First-principles data

RPBE predicts that Ba3Er2O6 (R-3c) (compare: mixture) (remark: 4f levels left out) has a band gap in RPBE of 3.69 eV. RPBE gives orthorhombic K2Be5C3N8 (Pmm2, No. 25) (compare: mixture) a band gap in RPBE of 2.09 eV. RPBE predicts that orthorhombic LiO3 (lithium ozonide) (Imm2, No. 44) (compare: mixture) has a band gap in RPBE of 1.01 eV. RPBE predicts that monoclinic LuZrNS2 (P2_1/c, No. 14) (compare: mixture) has a band gap in RPBE of 1.86 eV. RPBE predicts that monoclinic NaLi2AlF6 (Pc, No. 7) (compare: mixture) has a band gap in RPBE of 6.97 eV. RPBE predicts that Sr(OH)2·H2O (Pm) (compare: structure) has a band gap in RPBE of 4.46 eV. RPBE gives rhombohedral Li10Cu2BN5 (R-3m, No. 166) (compare: mixture) a band gap in RPBE of 0.00 eV. RPBE predicts that MgO2 (Pa-3) (compare: mixture) has a band gap in RPBE of 3.81 eV. Experimentally, MgO2 (Pa-3) has an optical gap of 4.41 eV (nanostructure, UV-Vis absorption). RPBE gives monoclinic AlBN2 (P2_1/c, No. 14) (compare: mixture) a band gap in RPBE of 3.45 eV. RPBE predicts that tetragonal Mg (magnesium) (I4/mmm, No. 139) (compare: elements) has a band gap in RPBE of 0.00 eV. Experiment gives Mg (hex, P63/mmc) a band gap of 0 eV (a metal, no gap). RPBE gives rhombohedral Cs4SrCl6 (R-3c, No. 167) (compare: mixture) a band gap in RPBE of 4.86 eV. RPBE gives orthorhombic AuAsTe (P2_12_12_1, No. 19) (compare: mixture) a band gap in RPBE of 0.98 eV.